First-principles data

CuNpPO (space group P4/nmm)
functional: OFR2
net spin moment: 0.76 μB/atom

Mn3AgNi (space group Cm)
functional: DFT-LDA
net spin moment: 2.15 μB/atom

Rb5RhTeO2 (space group P4/mmm)
functional: HSE06 hybrid DFT
net spin moment: 0.22 μB/atom

NbTiCr2N4 (space group P2/m), uud spin arrangement
functional: BEEF-vdW
net spin moment: 0.15 μB/atom

MnGe2O5 (space group P-1)
functional: r2SCAN meta-GGA
remark: not the ground state
net spin moment: 0.62 μB/atom

Co6Li2CdSi3 (space group Cmmm), on the lattice of Co6Zn2CdSi3
functional: EV93
net spin moment: 0.07 μB/atom

WTaCo8Al2 (space group P3m1)
functional: DFT-LDA
net spin moment: 0.15 μB/atom

ludlockite Fe4PbAs10O22, (001)-plane biaxial strain: +1%, cell clamped out of plane
functional: r2SCAN meta-GGA
remark: not the ground state
net spin moment: 0.54 μB/atom

Eu2In6Cd (space group P-3m1)
functional: HSE06 hybrid DFT
net spin moment: 1.60 μB/atom

UGe2 (space group Cmmm)
functional: TASK
net spin moment: 0.73 μB/atom
experiment: net moment 0.467 μB/atom (roughly, by magnetisation measurements)

VMgI4 (space group P2/m)
functional: DFT-LDA
net spin moment: 0.50 μB/atom

Ni3Co3FeMn (space group Cmmm)
functional: DFT (PBEsol)
net spin moment: 1.36 μB/atom

SnVMo2Se8 (space group P3m1)
functional: TM
net spin moment: 0.09 μB/atom

Zn6CuMn (space group P4/mmm), (001) in-plane biaxial strain of +3%
functional: PBEsol+SOC
net spin moment: 0.37 μB/atom

ZnPdCoCa2 (space group Imm2), lattice fixed to that of Ca2IrPdZn
functional: DFT (PBEsol)
net spin moment: 0.05 μB/atom

Ni4PdPt2 (space group C2/m), (010)-layered antiferromagnetic order
functional: DFT (PBEsol)
net spin moment: 0.00 μB/atom

Co3FeV2 (space group C2), (001) in-plane biaxial strain of +1.5%
functional: r2SCAN meta-GGA
remark: doubtful
net spin moment: 0.86 μB/atom

B19 TiAu (space group Pmma), at 2.5 GPa
functional: DFT (PBEsol)
remark: doubtful
net spin moment: 0.25 μB/atom

MoAg2Br6 (space group R-3)
functional: HSEsol
net spin moment: 0.22 μB/atom

Ir3FeNb2 (space group Cmmm)
functional: TM
net spin moment: 0.16 μB/atom

CrFCl2 (space group Immm)
functional: r2SCAN+rVV10+SOC
net spin moment: 0.75 μB/atom

Cu2RhFe (space group P4/mmm)
functional: WC
net spin moment: 0.96 μB/atom

FeRbI3 (space group P63/mmc), ↑↓↑↓ spin order
functional: DFT (PBEsol)
net spin moment: 0.00 μB/atom

W5Co (space group Cmmm)
functional: HSE06 hybrid DFT
net spin moment: 0.42 μB/atom